Formula & Space group & Method & Remark & Energy of formation [eV per atom] & expt. \\
\hline
hexagonal InLiO$_{2}$ & P6$_{3}$/mmc & RPA@r2SCAN & - & -1.86 & - \\
hexagonal arsenic monosulfide & P6$_{3}$/mmc & MACE-MPA-0 (machine-learned potential) & doubtful: it includes the strain energy of another functional's geometry & 0.30 & AsS (α, realgar, P21/c): formation enthalpy = -31.8 kJ/mol (298.15 K) \\
kesterite Cu2CdGeSe4 & I-4 & LDA & doubtful: it includes the strain energy of another functional's geometry & -0.27 & - \\
tetragonal V$_{6}$MnRu & P4/mmm & r2SCAN & - & -0.20 & - \\
In5GaSb5As & P3m1 & HSE06 & doubtful: it includes the strain energy of another functional's geometry & -0.23 & - \\
VPt3 & Pmmn & LDA & doubtful: it includes the strain energy of another functional's geometry & -0.45 & VPt3 (I4/mmm): formation enthalpy = -110 kJ/mol (direct synthesis calorimetry at 1473 K) \\
orthorhombic Hf$_{3}$Co$_{2}$Pt$_{2}$Si$_{5}$ & Pmm2 & MACE-MPA-0 (machine-learned potential) & - & -0.72 & - \\
tetragonal AgCu$_{2}$GaSe$_{4}$ & I$\bar{4}$2m & r2SCAN+D3(BJ) & doubtful: it includes the strain energy of another functional's geometry & -0.32 & - \\
La4Au3Ge & Pmm2 & WC & - & -0.77 & - \\
cubic Ir$_{3}$GaC & Pm$\bar{3}$m & SOGGA & - & 0.35 & - \\
MnAlBSnO6 & R3 & r2SCAN & doubtful: it includes the strain energy of another functional's geometry & -2.30 & - \\
Si7C6Ge & R3m & rev-vdW-DF2 & - & -0.10 & - \\
hexagonal Ni$_{10}$CuPd & P$\bar{6}$m2 & MACE-MPA-0 (machine-learned potential) & - & 0.06 & - \\
tetragonal Ba$_{2}$Ni$_{4}$Zn$_{3}$Ga & P$\bar{4}$m2 & r2SCAN & - & -0.11 & - \\
Pb2HgZnSe4 & Pmmm & r2SCAN & - & -0.42 & - \\
hexagonal BaPd$_{3}$Ni$_{2}$ & P6/mmm & PET-OMat-S (machine-learned potential) & - & -0.18 & - \\